Simulation summary

DFT-r2SCAN gives BaPdTe (I41md) a cell volume per atom of 30 Å3/atom.
DFT-PBEsol predicts that Hf₆N₂O (P3̄1m) has a lowest optical phonon frequency at Γ (imaginary shown as negative) of 103.3 1/cm, a basal-plane resistivity due to electron-phonon scattering at 300 K of 66.33 μΩ·cm, a phonon-limited resistivity along the c axis at 300 K of 34.95 μΩ·cm, an e-ph coupling constant of 0.507 and an electron mean free path (EMFP) at 300 K of 3.299 nm.
DFT-r2SCAN gives Ti2VMoC4 (R3m) a near-Fermi-level density of states (DOS, window half-width ≈ 0.2 eV) of 0.444 states/eV per atom.
N12 predicts that KNa₄CuO₂Se (P4/mmm) (+1.5% axial strain in the [001] direction) has a lowest optical phonon frequency at Γ (imaginary shown as negative) of -134.5 1/cm, an average high-frequency dielectric constant of 3.499 and a polarization-averaged long-wavelength refractive index of 1.871.
DFT-PBEsol predicts that rhombohedral BiFeO₃ (-1% axial strain in the [0001] direction) has a cell volume per atom of 12 Å3/atom. When unstrained BiFeO3 (R3c) is measured, the volume is 12.46 Å³/atom (298 K, diffraction).
DFT-HSE06 gives Ti2TaAlC2 (P3m1) a computed band-gap energy of 0.0 eV.
r²SCAN+D4 predicts that Ca₃S₂Te (P3̄m1) has a me* of 0.40 mₑ.
DFT-HSE06 gives Au₂AgZn (Cmmm) (remark: without LO-TO splitting) a maximum zone-center phonon frequency (no LO-TO splitting) of 177 1/cm.
HSE06+D3(BJ) predicts that GeSnS3Se (Pm) has a cell volume per atom of 21 Å3/atom.
BEEF-vdW gives Al₄NP₂As (P4̄m2) a cell volume per atom of 18 Å3/atom.
DFT-r2SCAN gives Mg₂HgZn₃Te₆ (P3m1) a ρ of 5.340 g/cm3, an avg. NN distance rNN of 2.697 angstrom, a lattice parameter a of 4.449 angstrom, a c of 21.96 angstrom and a mean distance between the magnesium site and the 4 closest atoms of 2.771 angstrom.
DFT-r2SCAN predicts that Rb₂LiTlCl₆ (Fm3̄m) has a cell volume per atom of 27 Å3/atom.